Computed values

According to HSE06+D3, Zr₂PtS₆ (P3̄1m) (+2% biaxial strain in the (0001) plane) has a (0001) out-of-plane strain of -1.388 %.
According to HSE06+BSE, cubic rubidium trichloromanganate has a binding energy of the lowest zero-momentum exciton of 1.075 eV, an energy of the lowest optically active exciton of 4.497 eV and a refractive index at 589 nm including excitonic effects of 1.803. Experimentally, RbMnCl3 (hexagonal, P63/mmc) has a refractive index of 1.6923 (at 579.1 nm, in the basal plane).
According to PET-OMat-S (machine-learned potential), orthorhombic copper germanium selenide (Imm2) has a cell volume per atom of 22 A^3/atom. As measured, Cu2GeSe3 (Cc) has a volume of 21.48 Å³/atom (293 K, diffraction).
At the DD-RSH-CAM level, ordered Cs₂AuSb₀.₅P₀.₅ (Amm2) shows a theoretical energy band gap of 1.9 eV.
At the rMS-RPBEl level, Y₂SeO₆ (I4̄2m) shows an electron effective mass of 0.80 m_e.
At the GW (G0W0 from r2SCAN) level, Hf3S5Se (R3) shows a theoretical minimum vertical band gap of 2.586 eV. In experiments on Hf3S5Se (alloy, P-3m1), the band gap is 1.73 eV (300 K, optical absorption edge).
According to MACE-MPA-0 (machine-learned potential), Zr4Ti2WBi (Amm2) has a cell volume per atom of 21 A^3/atom.
At the LAK level, ordered Ba₀.₅Sr₀.₅Co₂P₄ (P4/mmm) (+3% biaxial strain in the (001) plane) shows a reflectivity at 589 nm of 45.84 %, an index of refraction at 589 nm of 3.095, an extinction coefficient at 589 nm of 2.467, an index of refraction at 193 nm of 2.018 and an extinction coefficient at 193 nm of 1.718.
According to HSE06, CoCu₃ (Pm3̄m) has a maximum local spin moment of 1.996 μB.
According to MACE-MPA-0 (machine-learned potential), Cu₆SnTeS₈ (F4̄3m) has an isotropic aggregate VP of 3.544 km s⁻¹, a polycrystalline transverse sound velocity of 1.868 km s⁻¹ and a Debye temperature from elastic wave velocities of 227.3 K.
At the MACE-MPA-0 (machine-learned potential) level, ordered Ga₀.₂In₀.₈As₀.₄Sb₀.₆ (I4̄m2) (+2% uniaxial strain along [100]) shows a cell volume per atom of 32 A^3/atom.
At the LDA level, EuIrPb (P4/nmm) (at 4 GPa) shows a net magnetization of 2.3 μB/atom.
At the GGA-PBEsol level, Pd₆AuCu₂Sn₃ (Pmmm) (-1.5% biaxial strain in the (010) plane) shows a cell volume per atom of 15 A^3/atom.
According to SCAN, NbIr (P4/mmm) (-2% uniaxial strain along [001]) has a cell volume per atom of 15 A^3/atom. Experimentally, unstrained NbIr (P4/mmm) has a volume of 15.68 Å³/atom (diffraction).
According to rev-vdW-DF2, AlSBr (R3m) has a theoretical energy band gap of 2.4 eV.
At the DD-RSH-CAM level, C₃₀H₃₂N₂O₂ (P1̄) (at 1 GPa) shows a theoretical minimum vertical band gap of 2.290 eV.
At the HSE06 level, BaZnGe2O6 (R-3) shows a ΔEf of -2.0 eV atom⁻¹.
At the PET-OMat-S (machine-learned potential) level, Nb₄Sn₄BiSb₃ (I4mm) (remark: without LO-TO splitting) shows a highest Γ-point phonon frequency of 242 cm-1.
According to r²SCAN, Sr₂VNbO₆ (C2/m) (no spin) (remark: doubtful: it includes the strain energy of another functional's geometry) has a relative energy vs. FM start of 327.6 meV per V atom.
At the TM level, TaPt₆Sb (P4/mmm) shows a ΔEf of -0.4 eV atom⁻¹.
According to HSE06, Mg₄PdCu₂ (R3̄m) has a cell volume per atom of 18 A^3/atom.
At the AM05 level, Y₅N₃O₃ (Pmm2) shows a theoretical minimum vertical band gap of 2.435 eV.
According to r2SCAN-L, Ir₃Au₅ (P4/mmm) (on the lattice of Ir3Rh5) has a theoretical energy band gap of 0.0 eV.
At the PET-OMat-S (machine-learned potential) level, WZn₁₂ (Im3̄) shows an arithmetic mean of the Voigt and Reuss shear moduli of 11.76 GPa, a Hill Young's modulus EH of 33.64 GPa, an elastic tensor component C11 of 102.8 GPa, an elastic tensor component C12 of 69.49 GPa, an elastic tensor component C44 of 9.29 GPa and a Poisson's ratio (Voigt–Reuss–Hill average) of 0.430.